A15 Zr$_{3}$Au (Pm$\bar{3}$n), under biaxial strain of -3% in the (110) plane by r2SCAN → volume 20.2 Å³/atom [measured: unstrained Zr3Au (Pm-3n): volume 20.64 Å³/atom (diffraction)]